Computed values

Task: estimate the SCAN result for V2GeC [P63/mmc].
Answer: lattice constant a 2.991 Å and lattice constant c 11.965 Å
In the lab, V2GeC (P63/mmc) shows a = 2.999, c = 12.242 Å (293 K, powder XRD).

Q: What does MS2 give for L12 trinickel aluminide?
A: The lattice constant a is 3.520 Å.
Experiment gives Ni3Al (Pm-3m) a = 3.572 Å (AuCu3 I type (L1_2)).

Q: What does BEEF-vdW give for rock salt calcium selenide?
A: The calculated least direct gap is 3.16 eV.
Experimentally, it has a smallest direct gap of 4.9 eV (at an unstated temperature).

Task: estimate the rVV10 result for chalcopyrite silver aluminum sulfide.
Answer: lattice constant a 5.776 Å and lattice constant c 10.453 Å
Experimentally, AgAlS2 (I-42d) has a = 5.7, c = 10.26 Å (chalcopyrite, 298 K).

Task: estimate the vdW-DF2 result for orthorhombic cesium lithium sulfate (CsLiSO4) [Pnma].
Answer: formation energy -1.98 eV per atom

Q: What does vdW-DF-cx give for alpha-sodium tetraborate?
A: The lattice constant a is 6.552 Å, the lattice constant b is 8.616 Å, the lattice constant c is 10.549 Å, the cell angle α is 93.48 degrees, the cell angle β is 94.78 degrees and the cell angle γ is 90.73 degrees.

Task: estimate the mBJ result for K2Au2SnS4 [P-1] (on the r2SCAN+rVV10 structure).
Answer: calculated band gap 2.55 eV
Experimentally, it has a band gap of 2.75 eV (triclinic).

Q: What does revPBE give for orthorhombic antimony selenoiodide (SbSeI) [Pnma] (remark: it relaxed far from the starting structure; the highest of several in any direction)?
A: The LO phonon at Γ is 229 cm⁻¹.

Task: estimate the DFT-LDA result for NaYbP2S6 [P-1].
Answer: spin moment of Yb 0.51 μB

Q: What does r2SCAN meta-GGA give for cubic potassium iodide (KI) [Fm-3m]?
A: The lattice constant a is 7.090 Å.
When it is measured, a = 7.07 Å.

Task: estimate the MS2 result for rhombohedral dicalcium nitride (Ca2N) [R-3m].
Answer: volume 23.9 Å³ per atom
Experimentally, Ca2N (R-3m) has a volume of 24.02 Å³/atom (298 K, diffraction).

Task: estimate the revPBE result for 2H-zinc sulfide (remark: of the electrons alone, at long wavelengths).
Answer: refractive index 2.40 and birefringence 0.0223
When ZnS (phase not stated) is measured, the refractive index is 2.356 (298 K). When ZnS (wurtzite, P63mc) is measured, the size of the birefringence is 0.004 (single crystal, at 1400 nm).